First-principles data

crystal, symmetry, case, theory, remark, result, observed
CsSrH₂F, "P4/mmm, #123", pressure: 1 GPa, BEEF-vdW, -, calculated lowest direct bandgap 3.060 eV, -
Pb2MgSSe2, Imm2, -, HSE06, -, calculated band gap 0.99 eV, -
elemental fluorine (F), "Fmmm, #69", pressure: 1 GPa, HSE06+D3, without LO-TO splitting, maximum zone-center phonon frequency (no LO-TO splitting) 1102 cm⁻¹, -
zinc-blende cobalt mononitride, -, -, r²SCAN, -, volume per atom 9.4 Å3/atom, -
NbCoP, "P6̄2m, #189", -, MACE-MPA-0 (machine-learned potential), without LO-TO splitting, maximum zone-center phonon frequency (no LO-TO splitting) 386 cm⁻¹, -
VNb, "Fd3̄m, #227", -, AM05, -, density of electronic states g(E) within roughly 0.2 eV on either side of the Fermi level 1.569 states/eV per atom; Fermi-surface average of vF 4.080 10⁵ m/s, -
In₃Al₄P₇, "R3m, #160", +3.6% strain applied along the [11̄00] axis, HSE06, -, calculated band gap 1.84 eV, -
Cr₂Mn, "Cmcm, #63", +1.6% (010) biaxial strain, r²SCAN, -, lowest zone-center optical phonon frequency (negative if imaginary) 125.2 cm⁻¹, -
CuCdAlTe₃, "Cm, #8", -, PBEsol, doubtful, static k value 12.3, -
VB3, R-3m, -, r²SCAN+SOC, -, density of electronic states g(E) within roughly 0.2 eV on either side of the Fermi level 0.342 states/eV per atom, -
In2Al2As3P, Amm2, -, mBEEF, -, calculated lowest direct bandgap 1.393 eV, -
ferroelectric lithium metaniobate, -, pressure: 12 GPa, PBEsol, without LO-TO splitting, maximum zone-center phonon frequency (no LO-TO splitting) 910 cm⁻¹, "LiNbO3 (R-3) at ambient pressure: highest zone-centre phonon = 738 cm⁻¹ (powder, Raman scattering)"
VMo2Mn, F-43m, -, vdW-DF3-opt2, -, calculated band gap 0.00 eV, -
Bi2Te3-type In2Te3, R-3m, -1.2% uniaxial strain along [0001], r²SCAN+D3(BJ), -, average lateral strain 0.237 %, -
CoVO₃, "Cmcm, #63", -, PBEsol+U, -, net spin moment 0.80 μB/atom, -
L21 GdPd₂In, -, +1% (001) biaxial strain, PBEsol, -, density of electronic states g(E) within roughly 0.2 eV on either side of the Fermi level 0.567 states/eV per atom; Fermi-surface average of vF 6.139 10⁵ m/s; spin polarization around the Fermi energy -1.78 %; largest single-site spin moment (m_max) 6.998 μ_B; ΔE vs. the undeformed cell 1.248 meV atom⁻¹; mean in-plane stress σ∥ (positive = tensile) 1.099 GPa, -